[MACE-MPA-0 (machine-learned potential)] Pd2Ag3 (C2/m): formation energy = -0.1 eV/atom
[BEEF-vdW] SiC (Cmmm) (remark: doubtful: the k-mesh, or the interpolation on it, may be too coarse; without LO-TO splitting): highest zone-center phonon frequency = 1413 cm-1; vs experimental value: SiC (3-layer polytype, F-43m): highest zone-centre phonon = 795 cm⁻¹ (Raman)
[r2SCAN] LuAgSSe (R-3m), +3% biaxial strain in (11-20), no Poisson relaxation: static dielectric constant = 38
[LDA] Ruddlesden-Popper Ba2ZrO4, at a pressure of 12 GPa: volume = 15 Å³/atom; vs experimental value: Ba2ZrO4 (I4/mmm) at ambient pressure: volume = 17.16 Å³/atom (diffraction)
[HSE06] Ag3SiF7 (Cm): calculated smallest direct gap = 3.179 eV
[r2SCAN+SOC] Cs3RbAu2Bi2 (Pm) (remark: doubtful): hole mass (harmonic mean over directions) = 1.700 m_e
[HSE06] LaMoN3 (Pmc21): lowest optical phonon at the zone centre (negative if imaginary) = 73.38 cm⁻¹
[optB88-vdW] Sn7S2Se2Te3 (C2/m): volume = 30 Å³/atom
[PBEsol] SnSi5C6 (P-4m2): lowest optical phonon at the zone centre (negative if imaginary) = 126.5 cm⁻¹
[LDA] RbIn4I5 (I4/m): formation energy = -0.8 eV/atom
[LDA] ScZnAlO4 (R3m), ε_[0001] = -2.4%, uniaxial: volume = 10 Å³/atom
[LDA] RhCu4 (C2/m): density of states within about 0.4 eV of the Fermi level = 0.588 states/eV per atom
[HSE12+SOC] La2YGa (P4/mmm): calculated band gap = 0.0 eV
[PET-OMat-S (machine-learned potential)] Lu4SnC2As (P-6m2) (remark: without LO-TO splitting): highest zone-center phonon frequency = 482 cm-1
[MS-B86bl] Sc2ZrMg (Pmmm): volume = 24 Å³/atom
[HSE12] Sn4HgSeTe4 (R3m) (remark: doubtful): calculated band gap = 0.6 eV
[HSE06] SrAgZn2Ga (Imm2): density of states within about 0.2 eV of the Fermi level = 0.346 states/eV per atom
[r2SCAN] Mo2N (P-31m), on the lattice of V2N (remark: without LO-TO splitting): highest zone-center phonon frequency = 816 cm-1
[r2SCAN] PtAgCu (I4mm): formation energy = 0.0 eV/atom
[r2SCAN+rVV10] HfZrNbTe6 (P3m1): density = 7.067 g/cm³, mean distance to the nearest neighbour = 2.862 Å, lattice constant a = 3.882 Å, lattice constant c = 20.31 Å, mean distance from the Nb site to its 6 nearest neighbours = 2.836 Å
[HSE06] Sc3HfGa2C2 (P3m1) (remark: doubtful: it includes the strain energy of another functional's geometry): formation energy = -0.7 eV/atom
[revTPSS] CaAuSb (P6_3mc), ε_[1-100] = -2.4%, uniaxial: density of states within about 0.2 eV of the Fermi level = 0.118 states/eV per atom
[HSE12s+SOC] Pd3PtSn4 (Pm): volume = 19 Å³/atom
[MS-B86bl] CdBiS2Br (C2/m): volume = 26 Å³/atom; vs experimental value: volume = 24.94 Å³/atom (293 K, diffraction)
[AM05] Hg5Zn2S7 (I-4m2) (remark: doubtful: it includes the strain energy of another functional's geometry): formation energy = -0.3 eV/atom
[optB86b-vdW] ScCo2In (Fm-3m): lowest optical phonon at the zone centre (negative if imaginary) = 191.5 cm⁻¹
[vdW-DF-cx] MgPd5 (Cmmm), at a pressure of 3 GPa: density of states within about 0.2 eV of the Fermi level = 1.001 states/eV per atom
[PET-OMat-S+D3(BJ) (machine-learned potential)] Sr2H4SeS3 (Cm), ε_[001] = -3%, uniaxial: energy relative to the unstrained cell = 0.980 meV/atom, uniaxial stress, positive in tension = -0.459 GPa
[DD-r2SCANH] TaAlSeCl4 (C2), using the TaGaSeCl4 cell parameters: calculated smallest direct gap = 2.050 eV
[r2SCAN+rVV10] r-BN (R3m), +1% uniaxial strain along [11-20] (remark: doubtful): lattice thermal conductivity along the c axis at 300 K = 12.01 W/(m K); vs experimental value: unstrained BN (hexagonal, P63/mmc): thermal conductivity = 3 W/(m K) (along c, approximate value)
[r2SCAN] B2CO (I-42d), at a pressure of 5 GPa: static dielectric constant = 12
[DD-RSH-CAM] Ag2CdGeS4 (I-4), +2.25% (001) biaxial strain: calculated band gap = 2.4 eV; vs experimental value: unstrained Ag2CdGeS4 (orthorhombic): band gap = 2.32 eV